DFT results

AgSb₂Br₁₂ (space group #2)
functional: rVV10
calculated VBM–CBM gap: 0.0 eV

C₉H₉ClO₃ (space group #4), at 1.5 GPa
functional: MS0
calculated VBM–CBM gap: 3.3 eV

intermetallic Fe₄CoPdNi₂ (space group #139)
functional: PBEsol
calculated VBM–CBM gap: 0.0 eV

BaCa₃Ge₄O₁₂ (space group #6), (100) biaxial strain, ε = -3.6%
functional: AM05
calculated VBM–CBM gap: 1.7 eV

Ta2MnSe4 (space group C2/m), spins 120° spiral
functional: PBEsol
calculated VBM–CBM gap: 0.0 eV

beryllium zinc telluride BeZnTe₂ (space group #33)
functional: TASK
calculated VBM–CBM gap: 3.0 eV

intermetallic La₂PdAuAg₄ (space group #1), P1-type order, 67% pairs of dissimilar atoms
functional: HSE06
calculated VBM–CBM gap: 0.0 eV

Cs₄Cu₂PSb (space group #38)
functional: DSH
calculated VBM–CBM gap: 2.2 eV

MoSiGe (space group #153), +1.5% biaxial strain parallel to (11-20), zero out-of-plane strain
functional: HSE06
calculated VBM–CBM gap: 0.5 eV

RuAl2 (space group I4/mmm), -1.5% biaxial strain in the (100) plane
functional: PBEsol
calculated VBM–CBM gap: 0.0 eV
measured: unstrained RuAl2 (Fddd): band gap = 0.3 eV (polycrystal, 95% dense, Arrhenius fit of resistivity above 500 K)

strontium copper fluoride SrCu₆F₈ (space group #148), (0001) biaxial strain, ε = +2.25%
functional: LAK
calculated VBM–CBM gap: 0.6 eV

intermetallic Mn₂IrNi₃Ga₂ (space group #115)
functional: LDA
calculated VBM–CBM gap: 0.0 eV

HfTiIr4Zn2 (space group I-4m2)
functional: rev-vdW-DF2
calculated VBM–CBM gap: 0.0 eV

intermetallic Ta₃Cr₇FeAl (space group #156)
functional: r2SCAN
calculated VBM–CBM gap: 0.0 eV

Sc₆PSb₅ (space group #12)
functional: HSE06
calculated VBM–CBM gap: 0.0 eV

iron nitride FeN (space group #139)
functional: HSE03
calculated VBM–CBM gap: 0.0 eV

Au₂CuAgIn₄Te₈ (space group #38), (001) biaxial strain, ε = +3%
functional: PBEsol
calculated VBM–CBM gap: 0.0 eV

Sn2Pb2SSeTe2 (space group R3m)
functional: WC
remark: doubtful: so small a gap may close between the k-points
calculated VBM–CBM gap: 0.1 eV

sodium copper cadmium sulfide NaCuCdS₂ (space group #156), at 4.5 GPa
functional: TASK
calculated VBM–CBM gap: 1.4 eV

Sr₂Ag₂SeTeF₂ (space group #35)
functional: r2SCAN
calculated VBM–CBM gap: 1.6 eV

C₅FeO₅ (space group #15)
functional: rVV10
calculated VBM–CBM gap: 3.4 eV

titanium molybdenum rhenium selenide TiMoReSe₆ (space group #8)
functional: vdW-DF3-opt1
calculated VBM–CBM gap: 0.0 eV

calcium nitride Ca₃N₂ (space group #194)
functional: LDA
calculated VBM–CBM gap: 0.6 eV
measured: Ca3N2 (α, anti-bixbyite, Ia-3): band gap = 1.55 eV

intermetallic FePd₄Ni₄ (space group #12), +2% biaxial strain parallel to (100), zero out-of-plane strain
functional: PBEsol
calculated VBM–CBM gap: 0.0 eV

Pb₄Zn₂Se₃Te₃ (space group #12)
functional: HSE06
calculated VBM–CBM gap: 0.9 eV

C₂₆H₁₂Cl₄GaSe₁₄ (space group #11)
functional: HSE06+D3(BJ)
calculated VBM–CBM gap: 0.0 eV

V₂Sn₃SSe₉ (space group #156)
functional: PBEsol
calculated VBM–CBM gap: 0.0 eV

Ga4Al3N4As3 (space group Imm2)
functional: HSEsol+SOC
calculated VBM–CBM gap: 0.0 eV

In₄AlP₃Sb₂ (space group #44), at 2 GPa
functional: PBEsol
calculated VBM–CBM gap: 0.2 eV

ordered Si₀.₅Ge₂.₅N₄ (space group #6), [001], [010] shear strain component = +1.8%
functional: GW (G0W0@r2SCAN)
calculated VBM–CBM gap: 4.6 eV

A15 Nb3Pt (space group Pm-3n)
functional: HSE12s
calculated VBM–CBM gap: 0.0 eV
measured: band gap = 0 eV (A15, a metal, no gap)

In5N4Sb (space group R3m)
functional: PBEsol
calculated VBM–CBM gap: 0.0 eV